r2SCAN+D4 run on BaCd3Te4 in P4/mmm finished: volume per atom = 32.4 A^3/atom
AM05 run on Bi2VSbO8 in I-4, 10 GPa finished: volume per atom = 12.5 A^3/atom
MACE-MPA-0+D3(BJ) (machine-learned potential) run on SiH3Br in Cmc21, 1 GPa finished: volume per atom = 15.7 A^3/atom
r2SCAN+rVV10 run on HfZr2Se6 in P-31m finished: volume per atom = 25.5 A^3/atom
r2SCAN run on AsO2 in C2/c finished: volume per atom = 10.4 A^3/atom; vs measured: AsO2 (Pnma): volume = 13.63 Å³/atom (diffraction)
PBEsol run on CrNiP in P-62m finished: volume per atom = 10.9 A^3/atom
HSE06+D3(BJ) run on γ-SeO2 finished: volume per atom = 14.0 A^3/atom; vs measured: SeO2 (P42/mbc): volume = 14.65 Å³/atom (173 K, diffraction)
rVV10 run on InAl2Se3 in C2/m finished: volume per atom = 27.4 A^3/atom